1. cubic TlI: DFT-LDA volume 34 Å³ per atom; vs expt.: volume = 36.99 Å³/atom (diffraction)
2. Ba2HfZrO6 (Fm-3m): DFT-LDA computed lowest direct band-gap energy E_dir 3.274 eV